Computed values

## Pb<sub>2</sub>TiCrO<sub>6</sub> (P4/mmm, tetragonal)
DFT-PBEsol results
remark: doubtful: it includes the strain energy of another functional's geometry
formation energy: -2.08 eV/atom

## K2Li2AsBr (R3m), at 2 GPa
DFT-r2SCAN results
volume: 30.0 Å³/atom

## TaNb<sub>2</sub>N<sub>3</sub> (Cm, monoclinic), -0.8% biaxial strain in the (001) plane
DFT-PBE results
calculated band gap: 0.00 eV

## CdMgSSe (P3m1, trigonal)
vdW-DF-cx results
formation energy: -1.04 eV/atom

## PbSi<sub>5</sub>C<sub>6</sub> (P3m1, trigonal)
GLLB-SC results
electron effective mass: 0.53 m_e

## wurtzite HgTe
DFT-PBE results
remark: doubtful
volume: 36.9 Å³/atom
experimental value: HgTe (F-43m): volume 33.50 Å³/atom (diffraction)

## In<sub>2</sub>GaAlN<sub>4</sub> (Pc, monoclinic), -1.6% biaxial strain in the (001) plane
DFT-PBEsol results
energy relative to the unstrained cell: 8.094 meV/atom
mean in-plane stress, positive in tension: -5.989 GPa

## GaTe, free-standing 2D crystal
DFT-r2SCAN results
electron effective mass: 0.27 m_e

## GaAl2N3 (C222), at 7.5 GPa
HSE06@PBE results
calculated smallest direct gap: 4.748 eV
experimental value: GaAl2N3 (alloy, P63mc): band gap 4.87 eV (film, optical transmittance and reflectance)

## YLu<sub>3</sub>Ni<sub>4</sub>Sb<sub>4</sub> (P-43m, cubic), at 6 GPa
DFT-r2SCAN results
lattice constant a: 6.145 Å
density: 9.559 g/cm³
mean distance to the nearest neighbour: 2.654 Å
shortest distance from Lu to its first shell of neighbours: 2.654 Å
longest distance from Lu to its first shell of neighbours: 2.654 Å
change in volume: -5.035 %

## AsSbSeTe<sub>2</sub> (P2<sub>1</sub>/m, monoclinic)
PBE+D3(BJ) results
density: 6.408 g/cm³
mean distance to the nearest neighbour: 2.837 Å
lattice constant a: 7.040 Å
lattice constant b: 4.056 Å
lattice constant c: 9.916 Å
β of the conventional cell: 103.7 °

## NaAgCuF<sub>4</sub> (Pc, monoclinic)
SevenNet-l3i5 (machine-learned potential) results
formation energy: -1.77 eV/atom

## RbC<sub>8</sub> (Fddd, orthorhombic), +2.4% uniaxial strain along [010]
DFT-PBE results
remark: doubtful
density of states within about 0.4 eV of the Fermi level: 0.190 states/eV per atom
energy relative to the unstrained cell: 11.71 meV/atom

## ZnAl2HfO6 (P-3m1)
optB88-vdW results
hole mass (harmonic mean over directions): 1.760 m_e

## Ni (Fm-3m)
PBE+SOC results
density of states within about 0.2 eV of the Fermi level: 1.668 states/eV per atom
mean Fermi velocity: 2.780 10⁵ m/s
largest spin moment on one atom: 0.654 μB
experimental value: ordered moment 0.62 μB (for Ni, neutron scattering)

## SrIn<sub>2</sub>As<sub>2</sub> (P6<sub>3</sub>/mmc, hexagonal), -3.6% uniaxial strain along [11-20]
MACE-MPA-0 (machine-learned potential) results
energy relative to the unstrained cell: 8.050 meV/atom
uniaxial stress, positive in tension: -2.458 GPa

## TiTa7Al2C6 (P3m1), -1% biaxial strain in the (0001) plane
DFT-r2SCAN results
volume: 12.6 Å³/atom

## MnH2O2 (P-3m1), at the lattice parameters of MgH2O2
r2SCAN+rVV10 results
elastic constant C44: 39.59 GPa
largest spin moment on one atom: 4.535 μB
Poisson's ratio (Hill average): 0.322
experimental value: unstrained MnH2O2 (trigonal, P-3m1): ordered moment 4.9 μB (for Mn, 4.2 K)

## K<sub>2</sub>OsCl<sub>5</sub>Br (I4mm, tetragonal)
DFT-r2SCAN results
density of states within about 0.2 eV of the Fermi level: 0.479 states/eV per atom
spin polarisation near the Fermi level: -100 %
largest spin moment on one atom: 1.547 μB

## Ag<sub>2</sub>CdGeSe<sub>4</sub> (Aem2, orthorhombic)
DFT-PBEsol results
density: 5.777 g/cm³
mean distance to the nearest neighbour: 2.470 Å
lattice constant a: 8.434 Å
lattice constant b: 8.438 Å
lattice constant c: 11.58 Å

## RbYOS (Pmm2)
DFT-PBEsol results
electron effective mass: 0.45 m_e

## SiGe<sub>5</sub>N<sub>8</sub> (Pm, monoclinic), +0.75% uniaxial strain along [001]
PET-OMAD-S (machine-learned potential) results
energy relative to the unstrained cell: 0.437 meV/atom
uniaxial stress, positive in tension: 1.606 GPa

## VWS3Te (P3m1)
DFT-r2SCAN results
remark: doubtful: it includes the strain energy of another functional's geometry
formation energy: -0.69 eV/atom

## ZrHfO<sub>4</sub> (Pnc2, orthorhombic), on the lattice of ZrTiO4
PBE+U+D3(BJ)-ATM results
calculated band gap: 4.58 eV